DFT results

BEEF-vdW run on AlB2-type CrB2 finished: volume = 7.7 Å³ per atom [experiment: volume 7.82 Å³/atom (diffraction)]
HSE06+D3 run on ZnCr2O4 (Fd-3m) finished: volume = 10.1 Å³ per atom [experiment: volume 10.32 Å³/atom (298 K, diffraction)]